CuCd2GaS4 (I-42m) was studied in DD-r2SCANH with spin-orbit coupling, where its calculated band gap equals 2.06 eV.

wurtzite magnesium selenide (P6₃mc) was studied in derived from HSE06, and from the study of self-trapping (r2SCAN+rVV10, with the carrier's self-interaction removed), with any spin-orbit correction, where its calculated band gap, with any spin-orbit shift, less the depth of the self-trapped hole's level equals 2.83 eV.

Within r2SCAN+rVV10, melonite (nickel ditelluride) is found to have a shear modulus of 27 GPa and a Young's modulus of 69 GPa.

GeI2 (R-3m) was studied in HSE06 hybrid DFT, where its calculated least direct gap equals 2.64 eV and its calculated band gap with spin-orbit coupling equals 2.45 eV. In the lab, GeI2 (P-3m1) shows a band gap of 2.59 eV (optical measurement).

Within r2SCAN meta-GGA, the bismuth cobalt oxide Bi₆CoO₁₂ (P-1) is found to have a magnetic moment of 0.00 μB/atom.

The (112) surface plane of palladium selenide Pd₃Se (Cmcm) was studied in RPBE, where its adsorption energy of H by RPBE equals -0.14 eV, its adsorption energy of OOH by RPBE equals 4.026 eV and its adsorption energy of H less that of OOH by RPBE equals -4.17 eV.

Within band alignment in G0W0 (on r2SCAN's bands), the (010) surface plane of Sb(BF₄)F₄ (Cmcm) is found to have an ionisation energy by G0W0 of 13.91 eV and an electron affinity by G0W0 at the most stable face of 3.84 eV.

Within r2SCAN+rVV10, the Cs-Na-Au compound CsNa₆Au₂ (P4/mmm) is found to have a density of 3.76 g/cm³, an energy above competing phases of 35 meV/atom, a cohesive energy of 1.81 eV/atom and a states at Fermi level of 0.32 per eV per atom.

Within r2SCAN meta-GGA, K2B4O7 (P-1) is found to have a formation energy of -2.57 eV/atom. Experiment gives K2B4O7 (phase not stated) a formation enthalpy of -796.9 kcal/mol (polycrystal, 298 K, solution calorimetry).

The (01-12) surface plane of praseodymium rhodium germanide Pr₂Rh₃Ge (R-3m) was studied in r2SCAN meta-GGA, where its surface energy equals 1.29 J/m2.

Within r2SCAN meta-GGA, the strontium praseodymium copper selenide SrPrCuSe₃ (Pnma) is found to have a volume of 26.1 Å³/atom.

Within learned potential, on a structure that it relaxed and DFT didn't, the (121) surface plane of lanthanum vanadite (Pnma) (slab: large) is found to have an adsorption energy of OH by a learned potential, on a structure that it relaxed and DFT didn't of -1.55 eV, an adsorption energy of OOH by a learned potential, on a structure that it relaxed and DFT didn't of 1.90 eV and an adsorption energy of OH less that of OOH by a learned potential, on a structure that it relaxed and DFT didn't of -3.441 eV.

The (001) surface of Co2Sn13 (P-1) (no spin) was studied in r2SCAN meta-GGA, where its surface energy equals 0.45 J/m2.

Within r2SCAN meta-GGA, the (111) surface of ZrGa3 (Pm-3m) is found to have a work function of 4.25 eV.

V₂SiO₅ (I4₁/amd) was studied in r2SCANh, where its volume equals 11.1 Å³/atom.

the Ho-Sc-Fe compound HoSc₂Fe₉ (R-3m) was studied in r2SCAN meta-GGA, where its density equals 7.18 g/cm³, its energy above competing phases equals 12 meV/atom and its states at Fermi level equals 0.60 per eV per atom.

Within r2SCAN meta-GGA, SnSi₂₉N₄₀ (Pm) is found to have a shear modulus of 125 GPa and a Young's modulus of 321 GPa.

low-barium disilicate was studied in r2SCAN+rVV10, where its volume equals 14.8 Å³/atom. In the lab, BaSi2O5 (Pnma) shows a volume of 15.05 Å³/atom (diffraction).

Ca₃₅RuN₁₂Te₁₈ (P1) was studied in r2SCAN+rVV10, where its density equals 4.08 g/cm³, its energy above competing phases equals 49 meV/atom and its cohesive energy equals 4.34 eV/atom.

Within r2SCAN meta-GGA, Na2ZnGaF7 (Imma) is found to have a formation energy of -2.89 eV/atom.

Within r2SCAN+rVV10, the (010) surface plane of Y-Zr-Sn compound YZr₂Sn (Cmcm) is found to have a work function of 2.98 eV.

The (0001) surface plane of Bi₂Sb₂Te₃Se₃ (R3m) was studied in r2SCAN+rVV10, where its surface energy equals 0.17 J/m2.

Within RPBE, the (10-10) surface plane of rhenium boride Re₂B₃ (P6₃/mmc) (remark: on (10−10), nearest to Re) is found to have an energy of CH4's fragments side by side in RPBE of -0.39 eV.

Ag₃TeSe₄ (Cmmm) was studied in r2SCAN+rVV10, where its formation energy equals -0.06 eV/atom.

Within r2SCAN meta-GGA, the (0001) surface of HfMn6GaGe5 (P6mm) is found to have an adsorption energy of O by r2SCAN of -0.46 eV, an adsorption energy of N by r2SCAN of -0.42 eV and an adsorption energy of N less that of O by r2SCAN of 0.038 eV.

The (011) surface plane of Co-Ga compound Co₅Ga₆ (Immm) (ISPIN = 1) was studied in DFT (PBEsol), where its work function equals 4.28 eV.

Within HSE06 hybrid DFT, wurtzite zinc(II) sulfide (P6₃mc) is found to have a calculated least direct gap of 3.50 eV. Experimentally, it has a band gap of 3.91 eV (2H, 2 K, gap at Gamma).

Within r2SCAN meta-GGA, the Tb-Pt-Cu compound TbPt₂Cu₃ (P6/mmm) (remark: 4f moments left out) is found to have a magnetic moment of 0.00 μB/atom.

Mn2Fe (I4/mmm) was studied in r2SCAN meta-GGA, where its largest atomic moment equals 3.31 μB, its magnetisation equals 0.00 T and its size of the spin polarisation at Fermi level equals 0.00 %.

Within r2SCAN meta-GGA, the lead bismuth sulfide Pb₅Bi₂S₈ (Cmcm) is found to have a density of 7.14 g/cm³, an energy above competing phases of 14 meV/atom and a cohesive energy of 3.39 eV/atom.

Within r2SCAN meta-GGA, Nb7Ru6B8 (P6/m) is found to have a volume of 11.7 Å³/atom.

Within r2SCAN meta-GGA, Ba8AlRh7F40 (P-1) is found to have a calculated band gap of 0.91 eV.